DFT results

- Ru, slab cut parallel to the (0001) plane, around 9 Å in thickness: DFT-PBE density of states within about 0.2 eV of the Fermi level 1.278 states/eV per atom
- tetragonal Na4OBr2 in I4/mmm, #139, phosphorus incorporated on the oxygen sublattice, substituted fraction x = 1/5: DFT (LDA) substitution energy 6.09 eV
- PdIn2 in I4/mmm, (010) surface, 9.1 Å film: DFT-r2SCAN work function 4.36 eV
- hexagonal HfSiC2 in P63mc, #186, neutral antisite silicon on the carbon sublattice (next to 1 Hf and 3 Si), cell size N_atoms = 32: DFT-PBEsol calculated widest gap near the Fermi level 0.602 eV, calculated gap between filled and empty levels 0.602 eV
- rutile SnO2, (110)-oriented surface, 13.5 Å thick film: HSE06@PBE calculated smallest direct gap 2.375 eV; vs experiment: bulk SnO2 (rutile, P42/mnm): band gap = 3.7 eV (0 K)
- B31 NiSi, (100)-oriented surface, 5.1 Å thick film: DFT-PBE surface energy 2.23 J/m2
- TaS2, isolated sheet, in-plane strain ε_xx = ε_yy = +1%: DFT-PBE work function 5.95 eV
- α-CuInSe2, (110)-oriented surface, 6.1 Å thick film: DFT-r2SCAN surface energy 0.40 J/m2
- monoclinic MgSiO3 in C2/m, #12: DFT (LDA) (remark: doubtful: it includes the strain energy of another functional's geometry) formation energy -3.16 eV/atom; vs experiment: MgSiO3 (α1): formation enthalpy = -1548.9 kJ/mol (298 K)
- orthorhombic Cu2NiSn in Cmcm, #63, (001)-oriented surface, 4.3 Å thick film: BLYP (remark: doubtful) density of states within about 0.2 eV of the Fermi level 0.606 states/eV per atom
- InP, (110)-oriented surface, 10.4 Å thick film: PBE+D3(BJ) calculated band gap 1.15 eV; vs experiment: bulk InP (zincblende, F-43m): band gap = 1.34 eV (300 K, direct)
- CoSi2, slab cut parallel to the (110) plane, ~9 Å thick, outermost Si replaced by W: DFT-r2SCAN net magnetic moment 0.22 μB/atom
- PbSnSTe in R3m, (11-20) surface, 8.6 Å film: SevenNet-l3i5 (machine-learned potential) surface energy 0.15 J/m2
- InGa2As3 in R3, Ti substituting for In (site 2 of 2), 1 in 4: RPBE net spin moment of the cell 0.913 μB, largest spin moment on one atom 0.583 μB
- fcc Mg, (311)-oriented surface, 9.5 Å thick film: r2SCAN+D4 surface energy 0.80 J/m2; vs experiment: Mg (P63/mmc): mean surface energy = 0.79 J/m²
- orthorhombic ordered Hf0.8Zr0.2N in Immm, #71, (010)-oriented surface, 9.1 Å thick film: DFT-PBE density of states within about 0.2 eV of the Fermi level 0.430 states/eV per atom
- trigonal BaCaGa4P4 in P-3m1, #164, neutral calcium self-interstitial, 30-atom simulation cell, with respect to the elemental phases: r2SCAN+SOC (remark: doubtful: it includes the strain energy of another functional's geometry) formation energy 0.10 eV
- triclinic In2GaSe3 in P1, #1: PBE+D3(BJ) lowest optical phonon at the zone centre (negative if imaginary) 42.48 cm⁻¹
- tetragonal MoGeSi in I4mm, #107, (110)-oriented surface, 9.3 Å thick film: PET-OMat-S (machine-learned potential) surface energy 1.68 J/m2
- orthorhombic ordered Zr0.5Ti0.5Si in Pmn21, #31, (100)-oriented surface, 3.7 Å thick film: DFT-PBEsol density of states within about 0.2 eV of the Fermi level 0.737 states/eV per atom
- cubic TiC, (110)-oriented surface, 15.3 Å thick film: DFT-PBE density of states within about 0.2 eV of the Fermi level 0.327 states/eV per atom
- CaF2-type NiSi2, (111)-oriented surface, 9.3 Å thick film: DFT-PBEsol mean distance to the nearest neighbour 2.305 Å, distance between the film's outermost nuclei 7.534 Å, shortest distance between two atoms 2.293 Å
- ordered As2Te1.5Se1.5, isolated sheet: DFT-PBEsol energy of mixing from As2Se3 and As2Te3 as such sheets 6.820 meV/atom
- fluorite-type PtIn2, (111)-oriented surface, 11.0 Å thick film: DFT-PBEsol calculated band gap 0.00 eV
- orthorhombic AlNbO4 in Cmmm, #65, (100)-oriented surface, 9.5 Å thick film: DFT-PBEsol calculated band gap 0.00 eV
- hexagonal TaSe2 in P63/mmc, #194, isolated sheet, 4-layer slab: optB88-vdW calculated band gap 0.00 eV; vs experiment: bulk TaSe2 (2H, P63/mmc): band gap = 0 eV (a metal, no gap)
- orthorhombic MgZn2O3 in Imm2, #44, (010)-oriented surface, 19.4 Å thick film: DFT-PBEsol electron affinity 4.72 eV
- trigonal MnNbP2 in P-3m1, #164, (10-10)-oriented surface, 11.5 Å thick film: optB86b-vdW (remark: doubtful: it includes the strain energy of another functional's geometry) surface energy 1.80 J/m2
- TiWAl6 in C2/m, In substituting for Al (next to 8 Al, 2 Ti and 2 W), 1 in 18: BLYP density of states within about 0.4 eV of the Fermi level 0.303 states/eV per atom
- rhombohedral GaAlO3 in R-3, #148: DFT-PBE calculated band gap 3.85 eV; vs experiment: GaAlO3 (alloy, R-3c): band gap = 6.45 eV (film, XPS energy-loss onset)
- ZrCuSiAs in P4/nmm: WC (remark: doubtful: it includes the strain energy of another functional's geometry) formation energy -0.66 eV/atom
- diamond cubic Si in Fd-3m: RPBE highest zone-centre vibration of the computed cell 501.0 cm⁻¹